DFT results

MACE-MPA-0 (machine-learned potential) predicts that SrCaLa2Rh in P4/mmm has a lowest optical phonon at the zone centre (negative if imaginary) of 38.51 cm⁻¹. PET-OMat-S (machine-learned potential) gives W5MoN6 in P3m1 a shear modulus (Hill average) of 81.61 GPa, a Young's modulus (Hill average) of 223.9 GPa, an elastic constant C11 of 376.2 GPa, an elastic constant C12 of 232.9 GPa, an elastic constant C13 of 194.2 GPa and an elastic constant C33 of 690.8 GPa. DFT (PBEsol) predicts that BaSrMgIn in F-43m (remark: without LO-TO splitting) has a highest zone-center phonon frequency of 152 cm-1. DFT (r2SCAN) gives ordered Na0.5K0.5TlBr2 in Cmmm a formation energy of -1.50 eV/atom. mBEEF predicts that TiV2Ru in F-43m (at 3 GPa) has a density of states within about 0.2 eV of the Fermi level of 1.127 states/eV per atom and a mean Fermi velocity of 3.874 10⁵ m/s. HISS predicts that YNiB2 in Amm2 (at 6 gigapascals) (remark: without LO-TO splitting) has a highest zone-center phonon frequency of 1094 cm-1. DFT (PBEsol) predicts that NbCoSi2 in P4/nmm has a lowest optical phonon at the zone centre (negative if imaginary) of 145.7 cm⁻¹. PBEsol+SOC predicts that MgNi2Al in P63/mmc has a calculated band gap of 0.00 eV. DFT (PBEsol) gives MgGa2SiN4 in I-42m (at 9 gigapascals) a calculated band gap of 3.09 eV. DFT-LDA gives Ta4WN5 in P-6m2 a volume of 10.4 Å³/atom. PBEsol+DMFT predicts that AgNi4Sn in F-43m has a largest lasting moment of a d shell in the paramagnet of 0.181 μB, a largest instantaneous moment of a d shell of 1.001 μB and a mass enhancement of the quasiparticles of 1.778. mBEEF gives CaCdAl4 in F-43m a volume of 20.4 Å³/atom. DFT (PBEsol) gives BeMg4SSe4 in R3m a mean electron effective mass of 0.20 m_e. DFT (r2SCAN) gives Bi3SbSi2O10 in P1 a mean electronic relative permittivity of 4.442 and a long-wavelength refractive index (mean over directions) of 2.108. DFT (r2SCAN) gives MgCuPdAu in Pmmm a volume of 14.9 Å³/atom. As measured, LaZn (Pm-3m) has a volume of 26.37 Å³/atom (diffraction). r2SCAN+SOC predicts that B2 LaZn has a volume of 26.4 Å³/atom. When unstrained SiC (15R, R3m) is measured, the highest zone-centre phonon is 965 cm⁻¹ (Raman). Tersoff (force field) gives 15R-SiC in R3m (+1.6% uniaxial strain along [11-20]) (remark: without LO-TO splitting) a highest zone-center phonon frequency of 968 cm-1. DFT (PBEsol) predicts that ordered Zn2Sn0.25Ge0.75O4 in Cm has a volume of 10.8 Å³/atom. DD-RSH-CAM gives ordered Mg0.25Cd0.25Zn0.5S in I-42m a calculated band gap of 3.90 eV. MACE-MPA-0 (machine-learned potential) predicts that RuRhGaGe in F-43m has a volume of 13.9 Å³/atom. HSE12s predicts that In2Ga2P3As in R3m has a calculated smallest direct gap of 1.381 eV. DFT (r2SCAN) predicts that Rb2InLaS4 in P2/m has a static dielectric constant of 15.3. DFT (PBEsol) predicts that CuZn2GaTe4 in I-42m (-0.8% equibiaxial strain in (100)) has an energy relative to the unstrained cell of 0.777 meV/atom and a mean in-plane stress, positive in tension of -0.574 GPa. DFT (PBEsol) gives V2Ir3Si in P4/mmm (remark: without LO-TO splitting) a highest zone-center phonon frequency of 413 cm-1. In the lab, unstrained Se (P3121) shows a band gap of 1.74 eV. rev-vdW-DF2 gives trigonal Se in P3121 (-2% equibiaxial strain in (10-10)) a calculated band gap of 0.60 eV. MACE-MPA-0 (machine-learned potential) gives Pt2NiGa in P4/mmm (shear strain of +4.5% between the [001] and [100] directions) a lowest optical phonon at the zone centre (negative if imaginary) of 80.44 cm⁻¹. hybrid DFT (HSE06) predicts that HgCd5S3Se3 in P3m1 has a volume of 27.3 Å³/atom. DFT (r2SCAN) predicts that ordered Ba0.5Ca0.5HfO3 in Imm2 (same cell size and shape as SrCaHf2O6) has a mean distance to the nearest neighbour of 2.139 Å and a mean distance from the Ba site to its 5 nearest neighbours of 2.691 Å. SevenNet-l3i5 (machine-learned potential) gives hafnon (HfSiO4) (+1% equibiaxial strain in (110)) a lowest optical phonon at the zone centre (negative if imaginary) of 133.2 cm⁻¹. r2SCAN+D3(BJ)-ATM predicts that MgScAu2Si2 in P-6m2 has a density of states within about 0.2 eV of the Fermi level of 0.312 states/eV per atom. hybrid DFT (HSE06) gives ordered Zr1.5Ti0.5VC3 in P3m1 a density of states within about 0.4 eV of the Fermi level of 0.228 states/eV per atom. DFT (r2SCAN) predicts that FeCo4Mn in P6/mmm (+2.4% strain along [0001], no Poisson relaxation) (remark: doubtful) has a density of states within about 0.2 eV of the Fermi level of 0.894 states/eV per atom, a spin polarisation near the Fermi level of -51.06 %, a largest spin moment on one atom of 3.998 μB, an energy relative to the unstrained cell of 6.409 meV/atom and a uniaxial stress, positive in tension of 5.731 GPa.